CoP [Pnma] was studied in vdW-DF2, where its formation energy from the elements equals -0.30 eV per atom. Experiment gives it a formation enthalpy of -35 kcal/mol, or -0.759 eV/atom (298 K).

TlHgCl3 [Pnma] was studied in PBE0, where its formation energy from the elements equals -0.90 eV per atom.

K$_2$PdSe$_{10}$ [Pbam] was studied in BLYP (remark: it relaxed far from the starting structure), where its formation energy from the elements equals -0.41 eV per atom.

bismuth thiophosphate (BiPS$_4$) [Ibca] was studied in BLYP, where its formation energy from the elements equals -0.26 eV per atom.

Zn2PN3 [Cmc21] was studied in DFT (PBEsol), where its formation energy from the elements equals -0.49 eV per atom.

thallium selenoiodide (Tl$_6$SeI$_4$) [P4/mnc] was studied in optB86b-vdW, where its formation energy from the elements equals -0.57 eV per atom. In experiments on it, the formation enthalpy is -609.7 kJ/mol (298 K, EMF).

antimony sulfobromide (SbSBr) [Pnma] was studied in r2SCANh, where its formation energy from the elements equals -0.51 eV per atom.

Na$_2$ZnGe$_2$Se$_6$ [I4/mcm] was studied in hybrid DFT (HSE06), where its formation energy from the elements equals -0.72 eV per atom.

orthorhombic perovskite samarium orthoferrite was studied in BLYP, where its formation energy from the elements equals -2.48 eV per atom. Experiment gives it a formation enthalpy of -1367 kJ/mol (compiled experimental thermochemistry).

Within vdW-DF2, zinc-blende InP [F-43m] is found to have a formation energy from the elements of -0.24 eV per atom. Experiment gives InP (F-43m) a formation enthalpy of -75 kJ/mol (298 K, thermochemical tables).

Ti$_2$Ag [I4/mmm] was studied in vdW-DF2, where its formation energy from the elements equals -0.04 eV per atom. Experiment gives it a formation enthalpy of -6.901 kJ/mol (powder, direct synthesis calorimetry).

Within hybrid DFT (HSE06), B2 TiOs [Pm-3m] is found to have a formation energy from the elements of -0.91 eV per atom.